Q: What does GGA-PBEsol give for GdAlGa [P6/mmm, No. 191] ((1,1) superlattice)?
A: The mean atomic volume is 20.4 A^3/atom.

Task: estimate the GGA-PBEsol result for HfZrC2 [P63/mmc].
Answer: mean atomic volume 12.5 A^3/atom

Task: estimate the HSE06 hybrid DFT result for CoPdPt6Si2Ge2 [P1] (2 + 2 superlattice).
Answer: mean atomic volume 14.5 A^3/atom

Measurements on MgTiO3 (R-3) find a volume of 10.26 Å³/atom (diffraction).
Task: estimate the HSE06 hybrid DFT result for MgTiO3 [Cmcm].
Answer: mean atomic volume 9.6 A^3/atom

Experiment gives MgMoN2 (P63/mmc) a volume of 9.68 Å³/atom (298 K, diffraction).
Q: What does GGA-PBEsol give for MgMoN2 [P6_3/mmc, No. 194]?
A: The mean atomic volume is 9.6 A^3/atom.

Task: estimate the PET-MAD-S 1.6 (machine-learned potential) result for Pd6SeS [C2/m] (2 + 2 superlattice).
Answer: mean atomic volume 16.2 A^3/atom

Task: estimate the r2SCAN meta-GGA result for WPd2Au [R-3m, No. 166].
Answer: mean atomic volume 15.7 A^3/atom

Q: What does PET-OMAD-S (machine-learned potential) give for HgCdSTe [R3m, No. 160]?
A: The mean atomic volume is 29.6 A^3/atom.

In the lab, BiSeI (Pnma) shows a volume of 32.34 Å³/atom (293 K, diffraction).
Q: What does PET-OMat-S+D3(BJ) (machine-learned potential) give for bismuth selenide iodide [P6_3mc, No. 186]?
A: The mean atomic volume is 33.7 A^3/atom.

Task: estimate the GGA-PBEsol result for NaCuMnTeSe [P3m1] (1 + 1 superlattice).
Answer: mean atomic volume 22.3 A^3/atom

Task: estimate the PET-MAD-S 1.6 (machine-learned potential) result for AlGa [C2/m] (4 + 4 superlattice).
Answer: mean atomic volume 17.6 A^3/atom

Q: What does DFT-LDA give for PdTeSe [P3m1, No. 156] ((3,3) superlattice)?
A: The mean atomic volume is 21.1 A^3/atom.

Q: What does r2SCAN meta-GGA give for Sc3Bi2Te [P-3m1, No. 164]?
A: The mean atomic volume is 26.6 A^3/atom.

Q: What does PET-MAD-S 1.6 (machine-learned potential) give for V2CGe [P6_3/mmc, No. 194]?
A: The mean atomic volume is 11.8 A^3/atom.

Q: What does mBEEF give for IrGeP [Pmn2_1, No. 31]?
A: The mean atomic volume is 15.4 A^3/atom.

Q: What does GGA-PBEsol give for Sc2NiPd [P4/mmm] (4 + 4 superlattice)?
A: The mean atomic volume is 16.3 A^3/atom.

Q: What does GGA-PBEsol give for Mn2Cu5Ni5 [Pmm2, No. 25] ((1,1) superlattice) (remark: not the ground state)?
A: The mean atomic volume is 11.1 A^3/atom.

Q: What does MACE-MPA-0 (machine-learned potential) give for LaAuAlGa2 [Imm2, No. 44]?
A: The mean atomic volume is 21.0 A^3/atom.

Task: estimate the HSE06 hybrid DFT result for Ga3AsSb2 [F222].
Answer: mean atomic volume 21.8 A^3/atom

In experiments on TiO2 (Pnma), the volume is 11.43 Å³/atom (diffraction).
Q: What does GGA-PBEsol give for ramsdellite-type titanium(IV) oxide?
A: The mean atomic volume is 11.2 A^3/atom.

Task: estimate the GGA-PBEsol result for Hf2Ta2WRu [P4/mmm] (1 + 1 superlattice).
Answer: mean atomic volume 17.4 A^3/atom

Q: What does r2SCAN meta-GGA give for Li3AgH4Se2S2 [P2, No. 3] ((2,2) superlattice)?
A: The mean atomic volume is 17.5 A^3/atom.

Q: What does PET-OMat-S (machine-learned potential) give for ordered Cr2Al0.5Ga0.5 [P4/mmm, No. 123] ((1,1) superlattice)?
A: The mean atomic volume is 12.6 A^3/atom.

Q: What does HSE06 hybrid DFT give for VCoGe2 [P4/nmm, No. 129]?
A: The mean atomic volume is 13.3 A^3/atom.